{"compound": "Ba2CaHf3O9", "space_group": "Amm2, no. 38", "method": "DFT (PBE)", "a-axis lattice constant [angstrom]": 4.163, "unit-cell parameter b [angstrom]": 5.897, "lattice constant c [angstrom]": 17.75, "crystallographic density Dx [g/cm^3]": 7.575, "nearest-neighbor distance averaged over all atoms [angstrom]": 2.202, "shortest bond length from Ba to its first coordination sphere [angstrom]": 2.878}
{"compound": "Fe2CoNi", "space_group": "P2/m", "system": "-2% uniaxial strain along [010]", "method": "DFT (PBEsol)", "a-axis lattice constant [angstrom]": 2.414, "unit-cell parameter b [angstrom]": 3.852, "lattice constant c [angstrom]": 4.790, "crystallographic density Dx [g/cm^3]": 8.757, "nearest-neighbor distance averaged over all atoms [angstrom]": 2.396, "shortest bond length from Ni to its first coordination sphere [angstrom]": 2.414}
{"compound": "MgCuAl4O8", "space_group": "F-43m, no. 216", "method": "DFT (PBEsol)", "a-axis lattice constant [angstrom]": 8.097, "crystallographic density Dx [g/cm^3]": 4.051, "nearest-neighbor distance averaged over all atoms [angstrom]": 1.920, "shortest bond length from Al to its first coordination sphere [angstrom]": 1.911, "distance from Al to its farthest first-shell neighbor [angstrom]": 1.926}
{"compound": "InCuO", "space_group": "Cmme, no. 67", "system": "at 6 GPa", "method": "DFT (PBEsol)", "a-axis lattice constant [angstrom]": 6.033, "unit-cell parameter b [angstrom]": 8.841, "lattice constant c [angstrom]": 3.265, "crystallographic density Dx [g/cm^3]": 7.412, "nearest-neighbor distance averaged over all atoms [angstrom]": 1.987}
{"compound": "CsInTi2O6", "space_group": "I-42m, no. 121", "system": "at 4 GPa", "method": "DFT (PBE)", "a-axis lattice constant [angstrom]": 5.560, "lattice constant c [angstrom]": 7.881, "crystallographic density Dx [g/cm^3]": 5.991, "nearest-neighbor distance averaged over all atoms [angstrom]": 2.104, "mean Cs-site bond distance (CN = 12) [angstrom]": 2.821}
{"compound": "Si8C7Ge", "space_group": "Pm, no. 6", "method": "DFT (r2SCAN)", "a-axis lattice constant [angstrom]": 5.539, "unit-cell parameter b [angstrom]": 3.137, "lattice constant c [angstrom]": 10.63, "crystallographic density Dx [g/cm^3]": 3.479, "nearest-neighbor distance averaged over all atoms [angstrom]": 1.909, "lattice angle β of the conventional cell [°]": 99.88}
{"compound": "ThAl", "space_group": "Cmcm", "system": "+2.4% uniaxial strain along [100]", "observed": "ThAl (Cmcm): a = 4.42 Å (on the paper's own axes); unstrained ThAl (Cmcm): density 8.111 g/cm³ (X-ray density)", "method": "DFT (r2SCAN)", "a-axis lattice constant [angstrom]": 4.596, "unit-cell parameter b [angstrom]": 11.40, "lattice constant c [angstrom]": 4.148, "crystallographic density Dx [g/cm^3]": 7.920, "nearest-neighbor distance averaged over all atoms [angstrom]": 2.919, "shortest bond length from Th to its first coordination sphere [angstrom]": 3.198}
{"compound": "Sb4As3I3", "space_group": "C2/m, no. 12", "method": "PBE+D3(BJ)", "a-axis lattice constant [angstrom]": 21.27, "unit-cell parameter b [angstrom]": 4.023, "lattice constant c [angstrom]": 6.932, "crystallographic density Dx [g/cm^3]": 6.124, "nearest-neighbor distance averaged over all atoms [angstrom]": 2.803, "lattice angle β of the conventional cell [°]": 92.57}
{"compound": "CdZnSn2O6", "space_group": "R3, no. 146", "method": "DFT (PBE)", "a-axis lattice constant [angstrom]": 5.478, "lattice constant c [angstrom]": 14.70, "crystallographic density Dx [g/cm^3]": 6.665, "nearest-neighbor distance averaged over all atoms [angstrom]": 2.088, "shortest bond length from O to its first coordination sphere [angstrom]": 2.063, "distance from O to its farthest first-shell neighbor [angstrom]": 2.369}
{"compound": "Co2Ag3Cu11", "space_group": "P3m1, no. 156", "system": "-0.8% uniaxial strain along [0001]", "method": "DFT-LDA", "a-axis lattice constant [angstrom]": 2.586, "lattice constant c [angstrom]": 32.90, "crystallographic density Dx [g/cm^3]": 9.939, "nearest-neighbor distance averaged over all atoms [angstrom]": 2.491, "shortest bond length from Cu to its first coordination sphere [angstrom]": 2.446, "distance from Cu to its farthest first-shell neighbor [angstrom]": 2.685}
{"compound": "In2Ga3AlAs6", "space_group": "Cm, no. 8", "method": "DFT (PBEsol)", "a-axis lattice constant [angstrom]": 15.24, "unit-cell parameter b [angstrom]": 4.091, "lattice constant c [angstrom]": 9.785, "crystallographic density Dx [g/cm^3]": 5.182, "nearest-neighbor distance averaged over all atoms [angstrom]": 2.479, "lattice angle β of the conventional cell [°]": 105.9}
{"compound": "Na6CO", "space_group": "P-6m2, no. 187", "method": "DFT (PBE)", "a-axis lattice constant [angstrom]": 4.638, "lattice constant c [angstrom]": 7.930, "crystallographic density Dx [g/cm^3]": 1.865, "nearest-neighbor distance averaged over all atoms [angstrom]": 2.543}